Simulation summary

## InAl2As3 (Cmc21), +1.5% [001] uniaxial strain, lateral dimensions fixed
sX-LDA results
calculated band gap: 1.4 eV

## Pt4Cr (P-1), -3.6% biaxial strain in (100), no Poisson relaxation
PBEsol results
mean NN distance: 2.616 Å
distance from platinum to the closest atom in its first coordination shell: 2.612 Å
longest Pt–neighbour distance in the first coordination sphere: 2.783 Å

## C2H18CdN2O12S2 (P-1), +1.6% biaxial strain in the (001) plane
r2SCAN+D3(BJ) results
atomic volume: 9 A^3/atom
experiment: unstrained C2H18CdN2O12S2 (P-1): volume = 9.09 Å³/atom (293 K, diffraction)

## TlGaTe2 (Ama2)
PET-MAD-S 1.6 (machine-learned potential) results
atomic volume: 41 A^3/atom
experiment: TlGaTe2 (I4/mcm): volume = 30.48 Å³/atom (diffraction)

## Al3Cu2NiHfSc2 (Imm2)
r2SCAN results
calculated band gap: 0.0 eV

## ScLaO2Se (Cmcm), under uniaxial strain of +1.2% in the [100] direction
HSE06 results
lattice parameter along the a axis: 5.529 Å
lattice constant b: 12.22 Å
lattice constant c: 5.369 Å
volumetric mass density: 5.400 g cm⁻³
mean NN distance: 2.347 Å
distance from lanthanum to the closest atom in its first coordination shell: 2.405 Å

## Ni3Pd2PtCr4 (P4mm)
PBEsol results
remark: not the ground state; doubtful
magnetization M: 0.1 μB/atom

## AlSn5Co6 (Cmmm), under biaxial strain of +3.6% in the (010) plane
PBEsol+DMFT results
maximum long-time d-shell magnetic moment in the paramagnetic phase: 0.403 μB
maximum instantaneous local moment of a d shell: 1.381 μB
mass enhancement m*/m: 1.760